DFT results

| compound | symmetry | system | theory | volume per atom [A^3/atom] | expt. |
|---|---|---|---|---|---|
| TaVNb2O10 | Cm | at 2.5 GPa | PBEsol | 12.9 | - |
| RbBa2V3O10 | P4/mmm | - | PBE+U | 14.2 | - |
| AgPd2CrO4 | C2/c | - | PBE+U | 13.4 | - |
| fluorite-type PtSn2 | - | - | PBE | 23.3 | volume = 22.25 Å³/atom (diffraction) |